At the HSE06 level, AlB4O6N (P6_3mc, #186) shows a calculated lowest direct bandgap of 9.74 eV.

According to r2SCAN, CuInCr4Se8 (F-43m, #216) has a volumetric mass density of 5.62 g cm⁻³, an energy above the convex hull of competing phases of -30 meV atom⁻¹ and an atomization energy per atom of 3.68 eV atom⁻¹.

At the r2SCAN level, thallium magnesium fluoride (Pm-3m, #221) shows a formation energy of -3.07 eV atom⁻¹.

At the r2SCAN0 level, calcite-type aluminum orthoborate shows a formation energy of -3.03 eV atom⁻¹.

Experiment gives HfPt (Cmcm) a formation enthalpy of -1.171 eV/atom (experimental value quoted from Gachon et al.). According to r2SCAN, B33 HfPt has a formation energy of -1.22 eV atom⁻¹.

According to r2SCAN, KAgC2O5 (P1, #1) has a V/N of 13.6 A^3/atom.

According to r2SCAN+U, LiCr2F6 (Pc) has a transport spin polarization for the optimal current direction of 0.0 %, a largest altermagnetic band splitting of 0.00 eV, an average altermagnetic spin splitting of 0.000 eV and a stabilization energy of the best altermagnetic state over the best non-altermagnetic state of -6.5 meV per magnetic atom.

According to r2SCAN+U, Rb2NiPdF6 (I4/mmm, #139) has a ferromagnetic stabilization energy relative to the lowest competing magnetic order of -15 meV per magnetic atom.

At the G0W0 from r2SCAN level, K2BeSnTe4 (I-42m, #121) (start: r²SCAN) shows a minimum direct G0W0 band gap (r2SCAN starting point) of 2.13 eV and an energy difference between the lowest direct and fundamental quasiparticle gaps (G₀W₀, r²SCAN starting point) of 0.26 eV.

When Gd2Co17 (R-3m) is measured, the density is 8.882 g/cm³ (Th2Zn17 type, X-ray density). At the r2SCAN level, rhombohedral Gd2Co17 shows a volumetric mass density of 9.10 g cm⁻³, an energy above the convex hull of competing phases of -20 meV atom⁻¹, an atomization energy per atom of 4.71 eV atom⁻¹ and a total density of states (TDOS) at E_F of 0.86 per eV per atom.

At the r2SCAN level, LiGdAl4 (F-43m, #216) shows a V/N of 19.5 A^3/atom.

At the PBE level, HfCu (P4/nmm) (no spin) shows a volumetric mass density of 11.77 g cm⁻³, an atomization energy per atom of 5.13 eV atom⁻¹ and a total density of states (TDOS) at E_F of 0.58 per eV per atom.